Simulation summary

crystal; symmetry; system; functional; result; measured
Sc2CoGa8; P4/mmm; -; r²SCAN; average volume per atom 16.1 Å³ per atom; -
SnFe2U2; P4/mbm, #127; -; r²SCAN; average volume per atom 18.8 Å³ per atom; volume 18.34 Å³/atom (diffraction)
RhTa3C2; P63/mmc, #194; -; r²SCAN; net magnetic moment μ 0.00 Bohr magnetons per atom; -
Cu11S8; R3m; no spin; r²SCAN; "ρ 5.24 g/cm3; cohesive energy per atom 3.73 eV per atom; Fermi-level density of states 0.616 per eV per atom"; -
SnP2Se2S4; P1, #1; -; HSE; calculated band gap Eg 1.54 eV; -
HBO2; P41, #76; -; r2SCAN+rVV10; "ρ 2.76 g/cm3; energy above the convex hull of competing phases 58 meV per atom; cohesive energy per atom 5.56 eV per atom"; HBO2 (metaborite, P-43n): density 2.47 g/cm³ (measured specific gravity)
ReTaSi; Ima2, #46; -; r²SCAN; bulk modulus B0 273 GPa; -
HgKCl3; P4/mmm, #123; -; r2SCAN+rVV10; formation energy from the elements -1.45 eV per atom; HgKCl3 (phase not stated): formation enthalpy -671.1 kJ/mol
In2RbBr6; P-4, #81; -; HSE; calculated band gap Eg 3.35 eV; -
TaHfFeO6; P42nm, #102; -; GGA-PBE; calculated minimum vertical gap between the valence and conduction bands 0.86 eV; -
ThCu2N2; I41/amd, #141; no spin; r2SCAN+rVV10; bulk modulus B0 161 GPa; -
LaCl2F; C2/c, #15; -; HSE; calculated band gap Eg 6.50 eV; -
GdCoGa; Pnma; -; r²SCAN; "largest atom-resolved magnetic moment 7.24 μB; spontaneous magnetization 1.35 T; abs((N_↑ − N_↓)/(N_↑ + N_↓)) at EF 48 %"; -
BaAl2O4; R-3; -; r²SCAN; calculated minimum vertical gap between the valence and conduction bands 3.94 eV; BaAl2O4 (P63): optical gap 6.5 eV (roughly, at 10 K, by ultraviolet excitation spectroscopy, on a powder)
BaSrTe4; P4/nbm; -; GGA-PBE; formation energy from the elements -1.17 eV per atom; -
edgarbaileyite (Hg6Si2O7); -; -; HSE; calculated minimum vertical gap between the valence and conduction bands 2.76 eV; -
MnBeO2; P-4m2, #115; compare: mixture; PBEsol against the same mixture; PBEsol energy relative to the mixture of competing phases 8 meV per atom; -
Au3Cs3SbAs; R3m, #160; -; HSE; calculated band gap Eg 1.83 eV; -
Fe4MnVSi2; P4/mmm, #123; -; r²SCAN; "largest atom-resolved magnetic moment 2.70 μB; spontaneous magnetization 0.00 T; abs((N_↑ − N_↓)/(N_↑ + N_↓)) at EF 0.0 %; ferromagnetic stabilization energy relative to the lowest competing magnetic order -17 meV per magnetic atom"; -
Ni2Fe2CeSi; Cmmm, #65; -; r²SCAN; formation energy from the elements -0.34 eV per atom; -
Rh3HfB; Pm-3m, #221; -; r²SCAN; average volume per atom 13.8 Å³ per atom; -
AgLiF4; C2/m, #12; -; AFQMC on cohesion (with the RPA's size correction); "auxiliary-field QMC cohesive energy E_coh 3.05 eV per atom; relative correlation contribution to the cohesive energy 48 %"; -
CoNiCl4; P2/m, #10; -; r2SCAN+U; net magnetic moment μ 0.17 Bohr magnetons per atom; -
LiOCN; Cm, #8; -; GGA-PBE; bulk modulus B0 24 GPa; -